Calculations on trigonal NbWSe<sub>2</sub>Te<sub>2</sub> (space group P3m1) ((0001) biaxial strain, ε<sub>∥</sub> = +3%, ε<sub>⊥</sub> = 0) with DFT-LDA yield a density of states within about 0.2 eV of the Fermi energy of 0.570 states/eV per atom.
With r²SCAN, we obtain for hexagonal Cu<sub>3</sub>V<sub>2</sub>Sb<sub>4</sub> (space group P6<sub>3</sub>/mmc) (uniaxial strain ε = -1.5% along [1-100]) a mean atomic volume of 18.2 A^3/atom.
With PET-MAD-S 1.6 (machine-learned potential), we obtain for ZrTi2N3 (space group P-3m1) a mean atomic volume of 10.4 A^3/atom.
With r²SCAN, we obtain for tetragonal In<sub>6</sub>P<sub>3</sub>As<sub>2</sub>Sb (space group P-4m2) (uniaxial strain ε = -3.6% along [110]) a strain energy per atom of 6.199 meV atom⁻¹ and a uniaxial stress σ (positive in tension) of -1.817 GPa.
With r²SCAN, we obtain for monoclinic ordered W<sub>0.5</sub>Mo<sub>1.5</sub>N (space group Cm) ((001) in-plane biaxial strain of -3%) a mean atomic volume of 11.8 A^3/atom.
Calculations on Ta2O5 (space group Pmmn) with PET-OMat-S (machine-learned potential) (remark: without LO-TO splitting) yield a highest-frequency Γ mode without LO–TO splitting of 976 1/cm.
With PBE+D3(BJ), we obtain for InGa3Te4 (space group P3m1) (-1% biaxial strain in the (0001) plane) a strain perpendicular to the (0001) plane of 0.568 %.
Calculations on hexagonal WMoS<sub>2</sub>Se<sub>2</sub> (space group P-6m2) ((0001) in-plane biaxial strain of +1%) with r²SCAN+D3(BJ) yield a lowest optical phonon frequency at Γ (imaginary shown as negative) of 27.85 1/cm.
With DFT-LDA, we obtain for monoclinic ordered Si<sub>0.5</sub>Ge<sub>0.5</sub> (space group Cm) a directionally averaged hole effective mass (harmonic mean) of 0.143 m₀.
With GGA-PBEsol, we obtain for Ba2ZrTiO6 (space group P4/mmm) (-1% uniaxial strain along [001]) a calculated minimum direct band gap of 2.047 eV.
Calculations on trigonal ordered MnS<sub>0.5</sub>Se<sub>0.5</sub> (space group P3m1) with WC (remark: not the ground state; doubtful) yield a density of states within about 0.2 eV of the Fermi energy of 0.407 states/eV per atom and a spin polarisation in the vicinity of the Fermi level of -39.09 %.
With GGA-PBEsol, we obtain for hexagonal Rb<sub>5</sub>AgTe<sub>3</sub> (space group P-62m) an electron band mass of 0.24 m₀.
Experimentally, Co2As (phase not stated) has a formation enthalpy of -13.5 kcal/mol (298 K). With r²SCAN, we obtain for tetragonal dicobalt arsenide (space group P4/nmm) (remark: doubtful: it includes the strain energy of another functional's geometry) a formation energy per atom of -0.03 eV/atom.
With GGA-PBEsol, we obtain for cubic Zr<sub>4</sub>CN<sub>3</sub> (space group Pm-3m) ((001) in-plane biaxial strain of -1.5%) a mean atomic volume of 11.7 A^3/atom.
Calculations on trigonal Ga<sub>3</sub>P<sub>2</sub>Sb (space group P3m1) with AM05 yield a mean atomic volume of 23.3 A^3/atom.
With PET-MAD-S 1.6+D3(BJ) (machine-learned potential), we obtain for a sheet of GaTe (remark: without LO-TO splitting) a highest-frequency Γ mode without LO–TO splitting of 293 1/cm.
In the lab, unstrained WS2 (2H, P63/mmc) shows a band gap of 1.35 eV. Calculations on hexagonal tungsten disulfide (space group P6<sub>3</sub>/mmc) ((0001) in-plane biaxial strain of -0.5%) with GFN1-xTB (tight binding) yield a calculated band gap of 1.85 eV.
Calculations on LiAgB2Ge2 (space group P-3m1) with GGA-PBE yield a crystal density of 5.294 g/cm^3, a mean distance to the closest neighbouring atom of 2.315 Å, a length of lattice vector a of 3.531 Å, a unit-cell edge length c of 8.182 Å and an average nearest-neighbor distance at the 3-coordinate Ge site of 2.040 Å.
With PET-MAD-S 1.6 (machine-learned potential), we obtain for rhombohedral Mg<sub>4</sub>GaSb (space group R-3m) a C<sub>44</sub> of 31.13 GPa.
With rev-vdW-DF2, we obtain for tetragonal MgPbO<sub>2</sub> (space group P4mm) a mean atomic volume of 17.7 A^3/atom.
Calculations on tetragonal Sr<sub>2</sub>TiNbO<sub>6</sub> (space group P4/mmm) ((001) in-plane biaxial strain of -3%) with PET-OMat-S (machine-learned potential) yield a mean atomic volume of 12.5 A^3/atom.
Calculations on rhombohedral CdMnTe<sub>2</sub> (space group R3m) with PBE0 (remark: not the ground state) yield a highest spin moment of any atom of 4.526 Bohr magnetons.
Calculations on TiSi2O6 (space group C222) (+1% biaxial strain in the (001) plane) with PW91 yield a strain energy per atom of 0.921 meV atom⁻¹ and an average of the two in-plane principal stresses (tension taken as positive) of 1.107 GPa.
Calculations on a nanosheet of GeSb<sub>2</sub>Se<sub>2</sub>Te<sub>2</sub> (uniaxial ε = +0.75% along the shortest lattice translation) with GGA-PBEsol (remark: doubtful) yield a CBM depth below vacuum of 5.06 eV.